Crystal, Symmetry, System, Method, Remark, Result, measured
As1 Au2 Ba4 P1, P2/m, -, PET-MAD-S 1.6+D3(BJ) (machine-learned potential), -, lowest optical phonon at the zone centre (negative if imaginary) 26.72 cm⁻¹, -
Ag2 Ge1 Hg1 Te4, I4̄, -1.5% (001) biaxial strain, LDA, -, volume 30.1 Å³ per atom, -
Cs2 Pd1 Te2, Immm, -, PBEsol, -, formation energy -0.80 eV per atom, -
defect stannite zinc selenogallate, -, -, HSE06, -, theoretical band gap 2.07 eV, "band gap 2.32 eV (defective stannite, single crystal, 298 K, optical absorption)"
Ir1 La6 O12, R3̄, +2.4% axial strain in the [0001] direction, r²SCAN, without LO-TO splitting, highest zone-center phonon frequency 658 cm⁻¹, -
B6 Ta1 W2, R3̄m, -, r²SCAN+rVV10, -, density of states within about 0.4 eV of the Fermi level 0.306 states/eV per atom, -
Br2 P1 Sb1 Sr4, I4̄m2, -, optB88-vdW, -, mean electron effective mass 0.19 electron masses, -
Na2 P1 Rb1, Pmmn, constrained to the CsNa₂P lattice, r²SCAN, without LO-TO splitting, highest zone-center phonon frequency 225 cm⁻¹, -